DFT results

Zr2GaSi (space group Amm2, No. 38) by r2SCAN meta-GGA => occupation n_3p per Si atom 2.9, E_F-referenced center of mass of the occupied Si 3p partial DOS -3.14 eV
NiZrSe2 (space group P2/m) by r2SCAN meta-GGA => shear modulus 43.1 GPa, Young's modulus E 111 GPa, Poisson ratio (ν) 0.29, crystal density 6.59 g cm⁻³, incompressibility K 86.6 GPa, universal anisotropy index A^U 0.78
zinc thioindate (ZnIn2S4) (space group P63mc, No. 186) by r2SCAN+rVV10 => atomic volume 22.7 A^3/atom; vs measured: volume = 22.63 Å³/atom (diffraction)
Cu3Ag (space group Cmcm, No. 63) by r2SCAN meta-GGA => theoretical bandgap energy 0.00 eV
YFe2Al2B (space group P4/mmm, No. 123) by r2SCAN meta-GGA => reflectance at a wavelength of 450 nm 40 %, reflectance at a wavelength of 550 nm 43 %, reflectance at a wavelength of 633 nm 44 %, reflectance at a wavelength of 650 nm 45 %
Mg3Pd12Al (space group P4/mmm) by r2SCAN meta-GGA => real part ε_1 of the complex permittivity for 633 nm light -5.4, imaginary part of the dielectric constant at a wavelength of 633 nm 19
KPbCoBr5 (space group C2/c, No. 15) by r2SCAN+U+rVV10 => valence-band separation E_v1 − E_v2 within the VBM spin channel 0.14 eV
silver hexathiohypodiphosphate (Ag2PS3) (space group P21/c, No. 14) by r2SCAN meta-GGA => atomic volume 21.5 A^3/atom; vs measured: volume = 20.92 Å³/atom (diffraction)
Fe3Co2Ni3 (space group Immm, No. 71) by r2SCAN + SOC => spin magnetization μ₀M 1.88 T
ZrNiSb (space group F-43m) by r2SCAN meta-GGA => shear modulus 60.7 GPa, Young's modulus E 158 GPa, Poisson ratio (ν) 0.30, crystal density 7.90 g cm⁻³, incompressibility K 133 GPa, universal anisotropy index A^U 0.23
NaInCr4S8 (space group F-43m, No. 216) by r2SCAN meta-GGA => valence-band effective DOS at room temperature 7.4e+20 per cm³, valence-band separation E_v1 − E_v2 within the VBM spin channel 0.00 eV, energy separation between the spin-up and spin-down valence-band maxima 0.24 eV
Ti3TaN4 (space group Pm-3m, No. 221) by r2SCAN meta-GGA => second-order elastic constant C11 673 GPa, second-order elastic constant C12 134 GPa, second-order elastic constant C44 156 GPa